Calculated properties

formula; space group; system; theory; result; experiment
Fe2NF; P-4m2; at 5 GPa; DFT-PBEsol; "a-axis length 2.528 Å; lattice parameter c 5.903 Å; mass per unit volume 6.368 g/cm³; nearest-neighbor distance averaged over all atoms 1.880 Å; average nearest-neighbor distance at the 2-coordinate Fe site 1.813 Å"; -
InScO3; No. 156; (11-20) biaxial strain, ε = -1.2%; DFT-r2SCAN; "a-axis length 3.363 Å; lattice parameter c 5.892 Å; mass per unit volume 5.908 g/cm³; nearest-neighbor distance averaged over all atoms 2.112 Å; minimum first-shell coordination distance d_min of O 2.001 Å; longest O–X distance (X = first-shell neighbor) 2.900 Å"; -
HfZr3Se8; No. 121; -; DFT-PBEsol; "a-axis length 6.491 Å; lattice parameter c 13.30 Å; mass per unit volume 6.425 g/cm³; nearest-neighbor distance averaged over all atoms 2.634 Å"; -
Mg3Cd4HgSe8; No. 6; (010) biaxial strain, ε = -2%; DFT (LDA); "a-axis length 7.139 Å; unit-cell parameter b 4.330 Å; lattice parameter c 13.47 Å; mass per unit volume 5.404 g/cm³; nearest-neighbor distance averaged over all atoms 2.550 Å; minimum first-shell coordination distance d_min of Se 2.524 Å"; -
WCu; P4/nmm; -; DFT-PBEsol; "a-axis length 3.177 Å; lattice parameter c 5.495 Å; mass per unit volume 14.81 g/cm³; nearest-neighbor distance averaged over all atoms 2.570 Å; minimum first-shell coordination distance d_min of W 2.624 Å; longest W–X distance (X = first-shell neighbor) 3.177 Å"; -
Ti2NbVSi8; No. 25; -; DFT-PBE; "a-axis length 3.519 Å; unit-cell parameter b 3.581 Å; lattice parameter c 13.54 Å; mass per unit volume 4.519 g/cm³; nearest-neighbor distance averaged over all atoms 2.502 Å"; -
Mn2AlB2 MAB phase; Cmmm; +2.4% uniaxial strain along [100]; DFT-PBE; "a-axis length 2.963 Å; unit-cell parameter b 10.96 Å; lattice parameter c 2.821 Å; mass per unit volume 5.748 g/cm³; nearest-neighbor distance averaged over all atoms 2.018 Å; minimum first-shell coordination distance d_min of B 1.759 Å"; Mn2AlB2 (orthorhombic Fe2AlB2-type MAB phase, Cmmm): a = 2.919, b = 11.06, c = 2.901 Å (ceramic, XRD Rietveld refinement, on the paper's own axes)
TiTaNbCo9; Amm2; +1% uniaxial strain along [100]; DFT-PBE; "a-axis length 3.656 Å; unit-cell parameter b 5.103 Å; lattice parameter c 15.31 Å; mass per unit volume 9.911 g/cm³; nearest-neighbor distance averaged over all atoms 2.531 Å; minimum first-shell coordination distance d_min of Co 2.510 Å"; -